Crystal	Symmetry	System	experiment	Theory	Remark	Result
ordered In0.5Al0.5P	P-4m2	-	In0.5Al0.5P (zincblende random alloy, F-43m): smallest direct gap = 2.6 eV (film, low-temperature optical absorption)	HSE06@PBE	-	calculated bandgap 2.17 eV
ZnSnN2 (zinc tin nitride)	R-3m	-	-	GGA-PBE	-	calculated lowest direct bandgap 0.619 eV
SiO2 (silicon(IV) oxide)	I-4	(110)-plane biaxial strain: +0.75%	-	PET-OMAD-S (machine-learned potential)	-	energy relative to the unstrained structure 0.264 meV atom⁻¹; ⟨σ_∥⟩ (tension positive) 0.375 GPa
ordered Si0.5Ge0.5	Pmm2	(001)-plane biaxial strain: +2.4%	-	GFN1-xTB (tight binding)	-	volume 23.7 Å3/atom
VWC2	Pmm2	-	-	r²SCAN	-	volume 9.9 Å3/atom
HgZnSeTe	R3m	-	-	GGA-PBE	-	formation energy -0.38 eV per atom
GdNi5	P6/mmm	ε_[11-20] = -3%, uniaxial	-	GGA-PBEsol	-	mean ε_trans 0.938 %
Ti3SnS8	-	sheet	-	r²SCAN	doubtful: the gap is so narrow that the bands may be crossed or inverted	calculated lowest direct bandgap 0.062 eV
Ba2HfO4	I4/mmm	-	-	GGA-PBEsol	-	lattice parameter along the a axis 4.144 Å; lattice constant c 13.44 Å; calculated density 7.441 g/cc; ⟨d_NN⟩ 2.243 Å
W2GeSi3	Amm2	+1.6% biaxial strain in the (001) plane	-	PET-OMat-S (machine-learned potential)	-	volume 14.4 Å3/atom
Mo2S3	P21/m	+2.4% biaxial strain in the (100) plane	-	GGA-PBE	-	calculated bandgap 0.00 eV
CuAlCl4 (cuprous tetrachloroaluminate)	P2/m	ε_[100] = +1.2%, uniaxial	-	r²SCAN	-	effective mass of electrons 0.49 m0
EuSiCO	P3m1	-	-	GGA-PBEsol	-	D(E) averaged from about 0.2 eV below to about 0.2 eV above E_F 0.948 states/eV per atom; mean Fermi velocity ⟨v_F⟩ 1.549 10⁵ m/s; spin polarization ratio near the Fermi energy 68.75 %; highest spin moment of any atom 6.186 Bohr magnetons
C15 ZrW2	-	under biaxial strain of -3.6% in the (001) plane, other dimensions fixed	-	GGA-PBE	-	⟨d_NN⟩ 2.763 Å; shortest W nearest-neighbour distance 2.609 Å; maximum distance from W to its first-shell neighbors 2.658 Å
NaNiSe2	C2/c	(001)-plane biaxial strain: -1%	-	GGA-PBEsol	-	volume 20.4 Å3/atom
MnCoPtNi	Pmmm	(100)-plane biaxial strain: -2.25%	-	GGA-PBE	-	net spin moment 1.09 μ_B/atom
Au2AgIn	Pmm2	-	-	GGA-PBEsol	-	lattice parameter along the a axis 3.272 Å; unit-cell parameter b 4.609 Å; lattice constant c 4.758 Å; calculated density 14.27 g/cc; ⟨d_NN⟩ 2.875 Å
Sn2AsBr	Amm2	at 1 GPa	-	rVV10	doubtful	D(E) averaged from about 0.2 eV below to about 0.2 eV above E_F 0.141 states/eV per atom
NaLaTi2O6	Pmm2	at 5 GPa	-	r²SCAN	doubtful	hole effective mass (harmonic mean over directions) 1.190 m0
LiCoOSe	R3m	P = 6 GPa	-	GGA-PBEsol	doubtful	hole effective mass (harmonic mean over directions) 3.021 m0
BN	P-6m2	-	-	LDA	doubtful: the k-points may have missed a band edge, or a crossing of bands	effective mass of electrons 0.82 m0
Ti7CN6	R-3m	-	-	GGA-PBE	-	volume 9.7 Å3/atom
ScAlO3 (scandium orthoaluminate)	R3c	-	ScAlO3 (perovskite, Pnma): longitudinal speed of sound = 10.08 km/s (isotropic aggregate value), transverse speed of sound = 5.72 km/s (isotropic aggregate value)	GGA-PBEsol	-	C13 99.41 GPa; C33 251.0 GPa; C44 104.1 GPa; Hill-averaged Poisson ratio 0.269; longitudinal acoustic velocity (polycrystalline average) 8.949 km s⁻¹; transverse wave speed c_T in a polycrystalline solid 5.029 km s⁻¹
SnGeSSe	-	nanosheet, uniaxially strained by -1% along a shortest lattice vector	-	PET-OMat-S (machine-learned potential)	-	energy relative to the unstrained structure 0.280 meV atom⁻¹; in-plane uniaxial stress (+ tensile, − compressive) -0.391 N/m